At the PBEsol level, Mg3ZnO4 in P4/mmm, #123 (at 10 GPa) shows a mean atomic volume of 9.0 Å3/atom.
According to PBE, Ba3Ti2PbO9 in Amm2, #38 (at 4 GPa) has a mean atomic volume of 13.7 Å3/atom.
According to PBEsol, Pd2Si in Fm-3m (+1% biaxial strain in the (001) plane) has a mean atomic volume of 15.1 Å3/atom. Experiment gives unstrained Pd2Si (P-62m) a volume of 13.94 Å³/atom (diffraction).
According to PET-OMat-S (machine-learned potential), Fe3NiB2 in Cmcm, #63 has a mean atomic volume of 9.0 Å3/atom.
According to PBE, fcc Ni has a mean atomic volume of 10.9 Å3/atom. Experimentally, Ni (Fm-3m) has a volume of 10.94 Å³/atom (diffraction).
According to SevenNet-l3i5 (machine-learned potential), HfNbO4 in I-4m2, #119 has a mean atomic volume of 14.0 Å3/atom.
According to PET-OMat-S (machine-learned potential), RuFe3Pb4 in R3 has a mean atomic volume of 20.2 Å3/atom.
At the PET-OMat-S (machine-learned potential) level, V2NbMoO8 in Cmmm, #65 (-2% biaxial strain in the (100) plane) (remark: doubtful: it relaxed to a cell whose proportions differ from the given one's by over 8%) shows a mean atomic volume of 11.1 Å3/atom.
At the PET-OMat-S (machine-learned potential) level, InGaMgO4 in R3m, #160 (+1.5% biaxial strain in the (0001) plane) shows a mean atomic volume of 12.3 Å3/atom.
At the PBEsol level, HfZrO4 in Pmmn, #59 (+0.8% uniaxial strain along [100]) shows a mean atomic volume of 11.0 Å3/atom.
At the PBEsol level, KAgBr2 in P-3m1, #164 shows a mean atomic volume of 28.1 Å3/atom.
According to PET-OMAD-S (machine-learned potential), Ba2ZrTiO6 in P4/mmm, #123 (at 8 GPa) has a mean atomic volume of 13.0 Å3/atom.
At the SevenNet-l3i5 (machine-learned potential) level, CuGaO2 in R3m shows a mean atomic volume of 12.4 Å3/atom. As measured, CuGaO2 (R-3m) has a volume of 11.32 Å³/atom (diffraction).
According to PBE+U, YFeSi2O7 in C2, #5 has a mean atomic volume of 12.0 Å3/atom.
At the PBEsol level, Mo3C2 in P63/mmc, #194 shows a mean atomic volume of 11.9 Å3/atom.
At the LDA level, TiZrS4 in P-3m1, #164 shows a mean atomic volume of 19.0 Å3/atom.